Crystal & Space group & System & experiment & Theory & Remark & Result \\
\hline
intermetallic Zn$_2$ZrTi & P4mm, tetragonal & - & - & rev-vdW-DF2 & - & density of electronic states g(E) within roughly 0.2 eV on either side of the Fermi level 0.808 states/eV per atom; Fermi velocity averaged over the Fermi surface 3.024 10⁵ m/s \\
intermetallic CaAuZn$_3$ & I4mm, tetragonal & - & - & DFT (r2SCAN) & - & density of electronic states g(E) within roughly 0.2 eV on either side of the Fermi level 0.440 states/eV per atom; isotropically averaged Drude plasma energy 6.609 eV; ħω_p,ab 6.960 eV; ħω_p,c 5.846 eV; mean ρ$_0$ × λ over crystal directions 10.04 10⁻¹⁶ Ω m²; in-plane ρλ product 8.801 10⁻¹⁶ Ω m² \\
RuSi & Pnma & - & - & HISS & - & density of electronic states g(E) within roughly 0.2 eV on either side of the Fermi level 0.361 states/eV per atom \\
intermetallic ScPt$_2$Sn & P6$_3$/mmc, hexagonal & - & - & TM & - & density of electronic states g(E) within roughly 0.2 eV on either side of the Fermi level 0.428 states/eV per atom \\
1T-VTe$_2$ & P-3m1, trigonal & - & - & rVV10 & - & density of electronic states g(E) within roughly 0.2 eV on either side of the Fermi level 0.879 states/eV per atom; Fermi velocity averaged over the Fermi surface 1.855 10⁵ m/s; spin polarization near the Fermi level 74.14 %; largest single-site spin moment (m$_{max}$) 1.355 μ_B \\
intermetallic NiCuPb$_2$ & P-3m1, trigonal & fixed NiCuSb$_2$ cell & - & DFT-PBEsol & - & density of electronic states g(E) within roughly 0.2 eV on either side of the Fermi level 0.457 states/eV per atom; Fermi velocity averaged over the Fermi surface 8.060 10⁵ m/s \\
intermetallic Mg$_4$LaGa$_3$ & P4/mmm, tetragonal & - & - & mBEEF & - & density of electronic states g(E) within roughly 0.2 eV on either side of the Fermi level 0.353 states/eV per atom \\
intermetallic YPdZn$_4$ & R3m, rhombohedral & - & - & DFT (r2SCAN) & - & density of electronic states g(E) within roughly 0.2 eV on either side of the Fermi level 0.493 states/eV per atom \\
intermetallic CaLaLuZn & I4/mmm, tetragonal & - & - & DFT (r2SCAN) & - & density of electronic states g(E) within roughly 0.2 eV on either side of the Fermi level 0.966 states/eV per atom; Hill-averaged shear modulus G$_H$ 22.22 GPa; Young's modulus (Voigt–Reuss–Hill average) 54.28 GPa; single-crystal elastic constant C11 66.79 GPa; single-crystal elastic constant C12 22.42 GPa; single-crystal elastic constant C13 18.20 GPa \\
BaMg2In2 & I4/mmm & - & - & hybrid DFT (HSE06) & - & density of electronic states g(E) within roughly 0.2 eV on either side of the Fermi level 0.451 states/eV per atom \\
BaCdGe (barium cadmium germanide) & P6$_3$/mmc, hexagonal & - & - & hybrid DFT (HSE06) & - & density of electronic states g(E) within roughly 0.2 eV on either side of the Fermi level 0.091 states/eV per atom \\
intermetallic BaSrAl$_4$ & Imm2, orthorhombic & - & - & hybrid DFT (HSE06) & - & density of electronic states g(E) within roughly 0.2 eV on either side of the Fermi level 0.118 states/eV per atom \\
intermetallic ScNb$_3$Zr$_2$ & P-62m, hexagonal & fixed ScHf$_3$Zr$_2$ cell & - & DFT-PBEsol & - & density of electronic states g(E) within roughly 0.2 eV on either side of the Fermi level 1.354 states/eV per atom \\
La$_2$P (lanthanum phosphide) & Pnnm, orthorhombic & - & - & DFT-PBEsol & - & density of electronic states g(E) within roughly 0.2 eV on either side of the Fermi level 1.172 states/eV per atom; Hill-averaged shear modulus G$_H$ 14.67 GPa; Young's modulus (Voigt–Reuss–Hill average) 38.73 GPa; isotropically averaged Drude plasma energy 2.687 eV; mean ρ$_0$ × λ over crystal directions 19.27 10⁻¹⁶ Ω m²; ν$_{VRH}$ 0.320 \\
Mg5Co & P4/mmm & - & - & WC & - & density of electronic states g(E) within roughly 0.2 eV on either side of the Fermi level 0.494 states/eV per atom \\
intermetallic NbTiMn$_4$ & F-43m, cubic & fixed HfTiMn$_4$ cell & - & WC & - & density of electronic states g(E) within roughly 0.2 eV on either side of the Fermi level 1.400 states/eV per atom; spin polarization near the Fermi level 4.37 %; largest single-site spin moment (m$_{max}$) 0.601 μ_B \\
MoN (molybdenum nitride) & P6$_3$/mmc, hexagonal & +0.5% [0001] uniaxial strain & - & DFT-PBEsol & - & density of electronic states g(E) within roughly 0.2 eV on either side of the Fermi level 0.376 states/eV per atom; strain energy per atom 0.513 meV per atom; stress along the uniaxial loading direction (positive for tension) 3.479 GPa \\
intermetallic Ti$_3$Sn & Pm-3m, cubic & (001) in-plane biaxial strain of +1.6%, no out-of-plane cell relaxation & - & hybrid DFT (HSE06) & - & density of electronic states g(E) within roughly 0.2 eV on either side of the Fermi level 0.801 states/eV per atom; Fermi velocity averaged over the Fermi surface 2.481 10⁵ m/s; strain energy per atom 7.210 meV per atom; mean in-plane stress σ$_∥$ (positive = tensile) 3.914 GPa \\
SnZrSe$_3$Te & P3m1, trigonal & fixed ZrPtSe$_3$Te cell & - & OFR2 & - & density of electronic states g(E) within roughly 0.2 eV on either side of the Fermi level 0.215 states/eV per atom \\
intermetallic Ti$_2$CuAl$_3$ & R-3m, rhombohedral & - & - & DFT (LDA) & - & density of electronic states g(E) within roughly 0.2 eV on either side of the Fermi level 0.980 states/eV per atom; largest single-site spin moment (m$_{max}$) 0.000 μ_B \\
Ru & - & +2% [1-100] uniaxial strain & - & AM05 & - & density of electronic states g(E) within roughly 0.2 eV on either side of the Fermi level 0.777 states/eV per atom; Fermi velocity averaged over the Fermi surface 6.639 10⁵ m/s; strain energy per atom 8.633 meV per atom; stress along the uniaxial loading direction (positive for tension) 10.47 GPa \\
Zr$_2$PdSb$_3$ (zirconium palladium antimonide) & P-4m2, tetragonal & +3% (001) biaxial strain & - & hybrid DFT (HSE06) & - & density of electronic states g(E) within roughly 0.2 eV on either side of the Fermi level 0.416 states/eV per atom; strain energy per atom 21.54 meV per atom; mean in-plane stress σ$_∥$ (positive = tensile) 4.895 GPa \\
alpha-Ta & - & -1.5% (111) biaxial strain & unstrained Ta (Im-3m): plasma energy = 7.2 eV (295 K, Drude fit), plasma energy = 6.2 eV & r2SCAN+SOC & - & density of electronic states g(E) within roughly 0.2 eV on either side of the Fermi level 1.314 states/eV per atom; Fermi velocity averaged over the Fermi surface 5.916 10⁵ m/s; isotropically averaged Drude plasma energy 8.826 eV; ħω_p,ab 8.821 eV; ħω_p,c 8.837 eV; mean ρ$_0$ × λ over crystal directions 4.280 10⁻¹⁶ Ω m² \\
intermetallic Sr$_2$CuZn & R3m, rhombohedral & fixed Ba$_2$CuZn cell & - & rVV10+SOC & - & density of electronic states g(E) within roughly 0.2 eV on either side of the Fermi level 0.683 states/eV per atom \\
Zr4NiCu & Cmmm & - & - & DFT (r2SCAN) & - & density of electronic states g(E) within roughly 0.2 eV on either side of the Fermi level 0.769 states/eV per atom; isotropically averaged Drude plasma energy 3.603 eV; mean ρ$_0$ × λ over crystal directions 15.43 10⁻¹⁶ Ω m² \\
intermetallic V$_5$Al & Cmmm, orthorhombic & - & - & r2SCAN+D3(BJ)-ATM & - & density of electronic states g(E) within roughly 0.2 eV on either side of the Fermi level 0.887 states/eV per atom \\
CaIrGe$_2$ (calcium iridium germanide) & R-3m, rhombohedral & fixed SrIrGe$_2$ cell & - & DFT (r2SCAN) & - & density of electronic states g(E) within roughly 0.2 eV on either side of the Fermi level 0.583 states/eV per atom; Fermi velocity averaged over the Fermi surface 4.235 10⁵ m/s \\
intermetallic Hf$_2$Ti$_3$Rh & R-3m, rhombohedral & - & - & OFR2 & - & density of electronic states g(E) within roughly 0.2 eV on either side of the Fermi level 1.331 states/eV per atom \\
Ti2Rh & I4/mmm & -1% biaxial strain in the (100) plane & - & r2SCAN+D3(BJ)-ATM & - & density of electronic states g(E) within roughly 0.2 eV on either side of the Fermi level 0.426 states/eV per atom; Fermi velocity averaged over the Fermi surface 4.389 10⁵ m/s; strain energy per atom 3.163 meV per atom; mean in-plane stress σ$_∥$ (positive = tensile) -3.328 GPa \\
intermetallic Ca$_2$Co$_3$Au & R-3m, rhombohedral & +2% (10-10) biaxial strain & - & BLYP & - & density of electronic states g(E) within roughly 0.2 eV on either side of the Fermi level 0.822 states/eV per atom; spin polarization near the Fermi level -56.88 %; largest single-site spin moment (m$_{max}$) 1.423 μ_B \\
BaYPd2Al4 & Amm2 & - & - & WC & - & density of electronic states g(E) within roughly 0.2 eV on either side of the Fermi level 0.571 states/eV per atom \\
intermetallic W$_2$Co$_3$Al & Cmmm, orthorhombic & - & - & DFT (r2SCAN) & doubtful: a missing or small moment may come from starting with too little spin, or none & density of electronic states g(E) within roughly 0.2 eV on either side of the Fermi level 0.625 states/eV per atom \\